{"compound": "CTGS (Ca3Ga3Si2TaO14)", "method": "BEEF-vdW", "volume [Å³/atom]": 12.9, "lab value": "volume 12.34 Å³/atom (293 K, diffraction)"}
{"compound": "normal spinel magnesium aluminum oxide", "system": "+1% [110] uniaxial strain", "method": "r2SCAN", "volume [Å³/atom]": 9.5, "lab value": "unstrained MgAl2O4 (Fd-3m): volume 9.45 Å³/atom (diffraction)"}
{"compound": "Mg2AgInSe4", "space_group": "I-42m", "system": "biaxially strained by -1.5% in the (100) plane", "method": "HSE06", "volume [Å³/atom]": 27.0}
{"compound": "Ni7Ag", "space_group": "Fm-3m", "method": "r2SCAN", "volume [Å³/atom]": 11.4}
{"compound": "MoCu", "space_group": "P21/m", "method": "PBEsol", "volume [Å³/atom]": 13.4}
{"compound": "Ti2TaMo3", "space_group": "P4mm", "method": "TM", "volume [Å³/atom]": 16.1}
{"compound": "K2InBiCl6", "space_group": "R3", "method": "PBEsol", "volume [Å³/atom]": 33.1}
{"compound": "SrBiBS4", "space_group": "C2/m", "system": "biaxially strained by -2.4% in the (100) plane", "method": "PBEsol", "volume [Å³/atom]": 21.5}
{"compound": "ordered GaP0.8Sb0.2", "space_group": "I-4m2", "method": "PET-OMAD-S (machine-learned potential)", "volume [Å³/atom]": 21.6}
{"compound": "alpha-silver gallate", "space_group": "R-3m", "system": "+1.5% [1-100] uniaxial strain", "method": "PET-OMAD-S+D3(BJ) (machine-learned potential)", "volume [Å³/atom]": 11.8, "lab value": "unstrained AgGaO2 (Pna21): volume 13.59 Å³/atom (293 K, diffraction)"}
{"compound": "PdNiGe", "space_group": "P4/nmm", "system": "+1% uniaxial strain along [001]", "method": "r2SCAN", "volume [Å³/atom]": 13.5}
{"compound": "Ru2Co3Ag", "space_group": "P4/mmm", "method": "r2SCAN-L", "remark": "doubtful", "volume [Å³/atom]": 13.0}
{"compound": "Mg3Ir2RhSn3", "space_group": "P-62m", "method": "PBEsol", "volume [Å³/atom]": 17.7}
{"compound": "KRbMg3GeP4", "space_group": "P2", "system": "+2.4% [001] uniaxial strain", "method": "r2SCAN", "volume [Å³/atom]": 25.6}
{"compound": "Ba2CuO3", "space_group": "Immm", "system": "+0.5% [001] uniaxial strain", "method": "r2SCAN", "volume [Å³/atom]": 17.1}
{"compound": "ordered In0.75Ga0.25", "space_group": "I4/mmm", "method": "optB88-vdW", "volume [Å³/atom]": 26.5}
{"compound": "Al3As2N", "space_group": "Cmc21", "method": "PET-OMAD-S (machine-learned potential)", "volume [Å³/atom]": 17.6}
{"compound": "ScCoMnGe2", "space_group": "F222", "method": "PBEsol", "volume [Å³/atom]": 14.8}
{"compound": "ordered MgSe0.5Te0.5", "space_group": "P4/mmm", "method": "N12", "volume [Å³/atom]": 22.8}
{"compound": "Sc3PdO", "space_group": "I4/mcm", "method": "r2SCAN", "volume [Å³/atom]": 16.4}
{"compound": "AlIn3Te4", "space_group": "Pm-3m", "method": "PET-OMat-S (machine-learned potential)", "volume [Å³/atom]": 29.7}
{"compound": "MoIr", "space_group": "Cmmm", "method": "HSE06", "volume [Å³/atom]": 14.7, "lab value": "MoIr (Pmma): volume 14.64 Å³/atom (diffraction)"}
{"compound": "Nb4B2SnTe", "space_group": "P-6m2", "system": "-2.4% uniaxial strain along [11-20]", "method": "r2SCAN+SOC", "volume [Å³/atom]": 16.5}
{"compound": "LiRh2Ga", "space_group": "Fm-3m", "method": "r2SCAN", "volume [Å³/atom]": 12.8}
{"compound": "Cd5Sn3Se8", "space_group": "R-3m", "method": "LDA", "volume [Å³/atom]": 23.4}
{"compound": "Ti3NbCu2Al6", "space_group": "R3m", "method": "r2SCAN", "volume [Å³/atom]": 15.0}
{"compound": "ZrTi2TaN4", "space_group": "P2/m", "method": "r2SCAN", "volume [Å³/atom]": 10.4}
{"compound": "Sr4GeTeI2", "space_group": "P2/m", "method": "PBEsol", "volume [Å³/atom]": 37.0}
{"compound": "Nb2CN", "space_group": "Cmc21", "method": "MS2", "volume [Å³/atom]": 11.3}
{"compound": "TaRu5", "space_group": "Cmmm", "method": "r2SCAN+rVV10", "volume [Å³/atom]": 14.1}
{"compound": "LaZnGa", "space_group": "P4/nmm", "method": "PET-OMAD-S (machine-learned potential)", "volume [Å³/atom]": 22.0}
{"compound": "Ir2PtCuAl4", "space_group": "C222", "method": "HSE12s", "volume [Å³/atom]": 13.6}